DFT results

Sb₂S₃ (antimony trisulfide) (space group R3̄m), 2D sheet, 1 layer by r2SCAN+D3(BJ) → calculated minimum direct energy gap 1.167 eV; vs experiment: bulk Sb2S3 (Pnma): smallest direct gap 1.72 eV (single crystal, optical absorption)
GaAlO₃ (space group R3c), (112̄0) facet, 9.9 Å film by HSE06@PBE → calculated minimum direct energy gap 3.787 eV; vs experiment: GaAlO3 (alloy, R-3c): band gap 6.45 eV (film, XPS energy-loss onset)
Ga₄TeSe₃ (space group P2/m), 2D sheet, 2 layers by HSE06@PBE → calculated minimum direct energy gap 2.067 eV
WMoS2Se2 (space group Pm), sheet, 2 layers by r2SCAN+rVV10 → calculated minimum direct energy gap 1.043 eV; vs experiment: WMoS2Se2 (alloy, P63/mmc): optical gap 1.74 eV (nanostructure, UV-Vis absorbance)
MgCd₂Zn₂Te₅ (space group R3m), (112̄0) facet, 6.7 Å film by DFT-LDA → calculated minimum direct energy gap 1.850 eV
WSeTe (space group P3̄m1), 2D sheet, 2 layers by PBE+D3(BJ) → calculated minimum direct energy gap 1.407 eV
gamma-stannous fluoride by GGA-PBEsol → calculated minimum direct energy gap 3.688 eV
hexagonal tungsten trioxide (space group P6/mmm), (112̄0) facet, 8.6 Å film by GGA-PBEsol → calculated minimum direct energy gap 0.766 eV; vs experiment: bulk WO3 (P21/c): smallest direct gap 3.5 eV (direct optical gap, photoelectrochemical)
CdHgSSe (space group R3m), (11-20) surface, 8.4 Å film by HSE06 hybrid DFT → calculated minimum direct energy gap 1.928 eV
HfZrSn₂S₈ (space group Pm) by HSE06@PBE → calculated minimum direct energy gap 2.134 eV
GaAlN₂ (space group Pmn2₁), (100) facet, 7.9 Å film by HSE06@PBE → calculated minimum direct energy gap 3.517 eV
SnO2 (space group P63mc), sheet, 2 layers by DFT-LDA → calculated minimum direct energy gap 2.644 eV; vs experiment: bulk SnO2 (rutile, P42/mnm): band gap 3.5 eV